Computed values

1. In2GaSbAs2 (P3m1): PET-OMAD-S (machine-learned potential) shear modulus (Hill average) 23.40 GPa, Young's modulus (Hill average) 60.66 GPa, elastic constant C11 80.76 GPa, elastic constant C12 31.81 GPa, elastic constant C13 30.85 GPa, elastic constant C33 99.31 GPa
2. ordered W0.5Mo0.5S2, sheet: rev-vdW-DF2 electron affinity 4.12 eV
3. 10H-carborundum (P3m1), uniaxially strained by +1% along [1-100]: r2SCAN theoretical smallest direct gap 3.512 eV; vs measured: unstrained SiC (3C, F-43m): smallest direct gap = 6.0 eV (298 K)
4. trigonal MoVS3Te (P3m1): HSEsol theoretical band gap 0.00 eV
5. AlScO3 (Pm-3m): PBEsol (remark: without LO-TO splitting) top optical phonon 873 cm-1
6. tetragonal Al2Au (I4/mcm), (110) plane strained biaxially by +2.25%: EAM (force field) volume 18.8 Å³/atom; vs measured: unstrained Al2Au (Fm-3m): volume = 18.00 Å³/atom (diffraction)
7. trigonal Hg2ZnS3 (P3m1), in the Cd2ZnS3 lattice: MACE-MPA-0 (machine-learned potential) lowest optical phonon at the zone centre (negative if imaginary) 23.40 cm⁻¹
8. tetragonal Nb2Cr2CN (P4mm): LDA volume 11.0 Å³/atom
9. tetragonal tungsten diphosphide (I4/mmm), in the WAs2 lattice: LDA density of states within about 0.2 eV of the Fermi level 0.676 states/eV per atom, mean Fermi velocity 5.114 10⁵ m/s
10. CoRuGeSi (P4mm): PBEsol density of states within about 0.2 eV of the Fermi level 0.708 states/eV per atom, mean Fermi velocity 2.358 10⁵ m/s
11. NiCu4Al2 (R3m), +1.5% biaxial strain in the (0001) plane: PBE density of states within about 0.2 eV of the Fermi level 0.388 states/eV per atom, energy relative to the unstrained cell 3.718 meV/atom, mean in-plane stress, positive in tension 3.138 GPa
12. hexagonal Pd2CuAl (P-6m2), P = 4 GPa: r2SCAN density of states within about 0.2 eV of the Fermi level 0.475 states/eV per atom
13. orthorhombic RuMnS4 (Cmmm): PBE (remark: not the ground state) density 4.581 g/cm³, mean distance to the nearest neighbour 2.305 Å, lattice constant a 7.605 Å, lattice constant b 7.606 Å, lattice constant c 3.562 Å, mean distance from the S site to its 3 nearest neighbours 2.318 Å
14. cubic Cs2RbYCl6 (Fm-3m): PBE volume 38.6 Å³/atom
15. hexagonal RhCu (P-6m2): PET-OMat-S (machine-learned potential) shear modulus (Hill average) 69.36 GPa, Young's modulus (Hill average) 184.9 GPa, elastic constant C11 311.5 GPa, elastic constant C12 146.9 GPa, elastic constant C13 114.5 GPa, elastic constant C33 291.9 GPa
16. tetragonal ordered Sc0.5In0.5N (P4/mmm): r2SCAN lowest optical phonon at the zone centre (negative if imaginary) 169.3 cm⁻¹